ordered CuGa0.5Al0.5O2 (space group P2/m) by GW (G0W0@PBE) → calculated band gap 2.6 eV; vs measured: CuGa0.5Al0.5O2 (alloy, R-3m): band gap = 2.84 eV (optical absorption)
cubic PZO (space group Pm-3m) by optB88-vdW → compression modulus 161 GPa; vs measured: PbZrO3 (orthorhombic perovskite, Pbam): bulk modulus = 154 GPa
ordered In0.5Ga0.5Sb (space group P3m1), under biaxial strain of -2% in the (0001) plane by SevenNet-0 (machine-learned potential) → strain-induced change in total energy 4.795 meV atom⁻¹, half-trace of the in-plane stress tensor (compression negative) -1.198 GPa
Pb2HfTiO6 (space group R3m) by HSE06 → calculated Eg (direct) 4.237 eV
NbZrN2 (space group P-6m2) by r2SCAN → average DOS within approximately ±0.2 eV of the Fermi level 0.385 states/eV per atom, ⟨vF⟩ 4.157 10⁵ m/s
TiGeSi4N8 (space group I-4) by PBE → calculated Eg (direct) 2.591 eV
ordered Si0.5Ge0.5 (space group P3m1), P = 1 GPa by PBEsol (remark: without LO-TO splitting) → maximum zone-center phonon frequency (no LO-TO splitting) 482 cm^-1; vs measured: Si0.5Ge0.5 (diamond-type random alloy, Fd-3m): highest zone-centre phonon = 490 cm⁻¹ (film, 300 K, Raman scattering)
δ-AuSn (space group P63/mmc) by MACE-MPA-0 (machine-learned potential) → cell volume per atom 24 Å3/atom; vs measured: volume = 22.35 Å³/atom (diffraction)